DFT results

| Formula | Symmetry | Method | Volume [Å³ per atom] | observed |
|---|---|---|---|---|
| Nb$_{2}$AlC MAX phase | - | PBEsol | 14.3 | - |
| rhombohedral rhenium trichloride | No. 166 | vdW-DF-cx | 26.0 | volume 26.13 Å³/atom (diffraction) |
| hafnium indium carbide MAX phase | - | vdW-DF-cx | 17.3 | - |
| L12 ScAl3 | Pm-3m | optB86b-vdW | 17.1 | - |
| tetragonal K$_{3}$NaSn$_{3}$Se$_{8}$ | No. 125 | revPBE+D3 | 29.2 | - |
| triclinic FeGe(OH)$_{6}$ | No. 1 | r²SCAN | 7.5 | - |
| Na2O | Fm-3m | r²SCAN | 14.1 | volume 14.25 Å³/atom (diffraction) |
| triclinic copper tungstate | - | PBE | 12.0 | volume 11.02 Å³/atom (diffraction) |
| Ni3Sn-type lanthanum trialuminide | - | HSE06 | 22.1 | - |
| orthorhombic silver pyrovanadate | No. 61 | r2SCAN+rVV10 | 13.2 | - |
| NaCl-type thorium monosulfide | - | r²SCAN | 23.4 | volume 22.80 Å³/atom (diffraction) |
| Tl2Hg3S4 | C2/c | rVV10 | 27.0 | volume 25.07 Å³/atom (293 K, diffraction) |
| D024 ZrPd$_{3}$ | - | B3LYP | 16.7 | volume 15.74 Å³/atom (diffraction) |
| hexagonal Zn$_{2}$Mo$_{3}$O$_{8}$ | No. 186 | HSE06 | 10.9 | volume 10.94 Å³/atom (diffraction) |
| monoclinic tellurium tetrachloride | No. 15 | r2SCAN-L | 31.0 | volume 29.59 Å³/atom (173 K, diffraction) |
| KAg11V4O16 | Pbca | HSEsol | 14.2 | - |
| monoclinic Tl$_{3}$CuNb$_{2}$Se$_{12}$ | No. 14 | vdW-DF-cx | 25.7 | volume 26.09 Å³/atom (175 K, diffraction) |
| La3CuO2S3 | Pnma | optB88-vdW | 19.3 | volume 19.20 Å³/atom (diffraction) |
| Heusler Ru2TiSn | Fm-3m | LAK | 15.9 | - |
| orthorhombic calcium magnesium silicide | No. 62 | vdW-DF-cx | 22.5 | volume 22.93 Å³/atom (296 K, diffraction) |
| rock-salt cerium monosulfide | - | r2SCAN+rVV10 | 24.1 | volume 24.11 Å³/atom (diffraction) |
| delta-Er2S3 | P21/m | LDA | 21.7 | volume 22.95 Å³/atom (diffraction) |
| cubic potassium niobate | No. 221 | r2SCANh | 12.6 | KNbO3 (P4mm): volume 12.98 Å³/atom (diffraction) |
| layered LiVO$_{2}$ | - | revPBE+D3 | 8.3 | - |